{"compound": "In7ZnAg7EuTe12Se4", "space_group": "P1", "method": "r²SCANh", "magnetic moment [Bohr magnetons per atom]": 0.22}
{"compound": "(001)-oriented Ga2TlKS4 surface", "space_group": "C2/c", "method": "r²SCAN", "specific surface energy [J m⁻²]": 0.20}
{"compound": "IrOs3Si4", "space_group": "R3", "method": "r²SCAN", "remark": "the magnetic order is undecided", "largest atomic magnetic moment [μB]": 0.20, "magnetisation μ_0M [T]": 0.09, "modulus of the electron spin polarization P(E_F) [%]": 32, "E(lowest non-FM order) − E(FM) [meV per magnetic atom]": 3}
{"compound": "Na4LiCu5O6F2", "space_group": "P21/m", "method": "r²SCAN+U", "remark": "the magnetic order is undecided", "magnetic moment [Bohr magnetons per atom]": 0.11}
{"compound": "C11O20S2", "space_group": "P-1", "method": "HSE06", "calculated bandgap energy [eV]": 5.95}
{"compound": "Lu3As5O12", "space_group": "P1", "method": "HSE06", "cell volume per atom [Å³ per atom]": 14.3}
{"compound": "C40 molybdenum disilicide", "method": "r²SCAN+rVV10", "shear modulus [GPa]": 167, "E-modulus [GPa]": 403, "measured": "MoSi2 (I4/mmm): Young's modulus = 440 GPa (at room temperature); MoSi2 (tetragonal, I4/mmm): shear modulus = 164.8 GPa (sample density 5.991 g/cm3, about 96% dense)"}
{"compound": "(001)-oriented WSn7Sr16O32 surface", "space_group": "P2/m", "method": "r²SCAN", "remark": "may be polar", "specific surface energy [J m⁻²]": 0.83}
{"compound": "Sr3La(BO3)3", "space_group": "R-3", "method": "HSE06", "calculated bandgap energy [eV]": 5.56}
{"compound": "ScNiMg5LiO8", "space_group": "P4/mmm", "method": "r²SCAN+U", "magnetic moment [Bohr magnetons per atom]": 0.00}
{"compound": "(111)-oriented Mo4TaTi surface", "space_group": "P4/mmm", "method": "r²SCAN", "specific surface energy [J m⁻²]": 3.05}
{"compound": "(111)-oriented Be3Zn2Si5N10 surface", "space_group": "I-4", "method": "r²SCAN", "remark": "may be polar", "specific surface energy [J m⁻²]": 2.96}
{"compound": "In17Al15O48", "space_group": "P-1", "method": "r²SCAN", "cell volume per atom [Å³ per atom]": 10.0}
{"compound": "NbY3O7", "space_group": "P1", "method": "r²SCAN", "ΔH_f [eV per atom]": -3.63}
{"compound": "CdCa3O4", "space_group": "Cmmm", "method": "r²SCAN", "magnetic moment [Bohr magnetons per atom]": 0.00}
{"compound": "AlLa2P3", "space_group": "Pnma", "method": "HSE06", "calculated min. direct gap [eV]": 0.22, "calculated energy gap including spin-orbit interaction [eV]": 0.22, "volumetric mass density [g/cm³]": 4.71, "ΔE vs. competing phases [meV per atom]": 47}
{"compound": "Ru2FrP2", "space_group": "I4/mmm", "system": "face: (0 0 1)", "method": "r²SCAN", "A({001})/A_total from the Wulff construction [%]": 59}
{"compound": "PaLi2I6", "space_group": "P-31c", "method": "HSE06", "calculated min. direct gap [eV]": 3.22, "calculated energy gap including spin-orbit interaction [eV]": 3.00}
{"compound": "Ni5La9O19", "space_group": "Fmm2", "method": "HSE06", "ΔH_f [eV per atom]": -2.79}
{"compound": "NiY2Sb2", "space_group": "P-4m2", "method": "r²SCAN", "cell volume per atom [Å³ per atom]": 24.7}
{"compound": "GdTiNbO6", "space_group": "P21/c", "method": "r²SCAN", "K_0 [GPa]": 162}
{"compound": "zinc-blende ZnS", "space_group": "F-43m", "system": "Sb_S", "method": "the study of a defect (r²SCAN, against HSE06's band edges, with one trapped carrier's self-interaction removed)", "E_f(defect) at E_F = (E_V + E_C)/2 for the most favorable chemical potentials [eV]": 1.70}
{"compound": "Ir8CuBa7F48", "space_group": "P1", "method": "r²SCAN", "remark": "the magnetic order is undecided", "magnetic moment [Bohr magnetons per atom]": 0.14}
{"compound": "Ti4GeSi7", "space_group": "I212121", "system": "(312) surface", "method": "BEEF-vdW, on RPBE's structures", "ΔE_ads of H* (DFT, BEEF-vdW) [eV]": -0.17, "ΔE_ads of N* (DFT, BEEF-vdW) [eV]": -1.36, "E_ads(H) − E_ads(N) (BEEF-vdW) [eV]": 1.19}
{"compound": "Ge2As4S9F2", "space_group": "C2/m", "method": "HSE06+D3", "cell volume per atom [Å³ per atom]": 23.0}
{"compound": "CsMg4B3N6", "space_group": "Immm", "method": "r²SCAN", "K_0 [GPa]": 77}
{"compound": "LiNbF6", "space_group": "R-3", "method": "optB86b-vdW", "magnetic moment [Bohr magnetons per atom]": 0.00}
{"compound": "Pt3Pa", "space_group": "Pm-3m", "method": "r²SCAN", "largest atomic magnetic moment [μB]": 0.71, "magnetisation μ_0M [T]": 0.16, "modulus of the electron spin polarization P(E_F) [%]": 97, "E(lowest non-FM order) − E(FM) [meV per magnetic atom]": 43}
{"compound": "AlY4Si3", "space_group": "I4/mcm", "method": "r²SCAN", "volumetric mass density [g/cm³]": 4.34, "ΔE vs. competing phases [meV per atom]": 91, "cohesive energy [eV per atom]": 4.99, "density of states at the Fermi level [per eV per atom]": 0.41}
{"compound": "(100)-oriented FeTaSi2 surface", "space_group": "Pbam", "method": "r²SCAN", "work function Φ [eV]": 4.23}
{"compound": "ZnCdHg2S4", "space_group": "P2", "method": "DD-r²SCANH with spin-orbit coupling", "calculated bandgap energy [eV]": 1.20}
{"compound": "AuPd", "space_group": "I4_1/amd", "method": "r²SCAN", "volumetric mass density [g/cm³]": 15.57, "ΔE vs. competing phases [meV per atom]": -11, "cohesive energy [eV per atom]": 3.87, "density of states at the Fermi level [per eV per atom]": 0.34}